First-principles data

4H-SiC [P63mc], (10-10) surface, 8.0 Å film, hydrogen-capped; PBEsol+D3(BJ); theoretical band gap Eg 2.72 eV [lab value: bulk SiC (4H, P63mc): band gap 3.26 eV (300 K)]
Cs4F2ICl [P4/m]; GW (G0W0 from PBE); theoretical band gap Eg 5.53 eV
orthorhombic Na3PN2O6(010) slab [Imm2], t_film = 5.2 Å; HSE06@PBE; theoretical band gap Eg 4.37 eV
Sn3Ge2S7Se3, nanosheet; DFT (PBEsol); theoretical band gap Eg 0.50 eV
tetragonal cadmium zinc sulfide (CdZn2S3) [I-4m2]; HSE06@PBE; theoretical band gap Eg 2.57 eV
tetragonal yttrium scandium indium nitride (YSc2InN4) [I4/mmm], (100) surface, t_film = 9.3 Å; RPBE; theoretical band gap Eg 0.99 eV
β-PtI2 [P21/c], (001) surface, 10.0 Å film; DFT (PBEsol); theoretical band gap Eg 0.54 eV
Au [Fm-3m], (110) surface, 4.3 Å film; r2SCAN+SOC; theoretical band gap Eg 0.00 eV [lab value: bulk Au (Fm-3m): band gap 0 eV (a metal, no gap)]
orthorhombic tantalum oxide (Ta2O5) [Cmmm]; PBE0@PBE; theoretical band gap Eg 4.61 eV [lab value: Ta2O5 (phase not stated): band gap 3.9 eV]
K2O6BrCl [R3m]; GW (G0W0 from PBE); theoretical band gap Eg 7.40 eV
HfSSe [P-3m1], sheet, 3 layers; GLLB-SC; theoretical band gap Eg 1.34 eV
tetragonal BiOBr [P4/nmm], nanosheet, 1 ML; LDA (VWN); theoretical band gap Eg 2.35 eV [lab value: bulk BiOBr (matlockite (PbFCl type), P4/nmm): band gap 2.8 eV (approximate)]
hexagonal strontium copper phosphide (SrCuP) [P63/mmc], (11-20) surface, t_film = 6.2 Å; DFT (PBE); theoretical band gap Eg 0.38 eV
tetragonal HfZrSi2O8 [I-4]; SCAN; theoretical band gap Eg 4.81 eV
monoclinic GeSiN2O(010) slab [Cc], t_film = 8.5 Å; HSE06@PBE; theoretical band gap Eg 3.62 eV
tetragonal Ga3P2As(100) slab [I-4m2], t_film = 3.9 Å; HSE06@PBE; theoretical band gap Eg 2.49 eV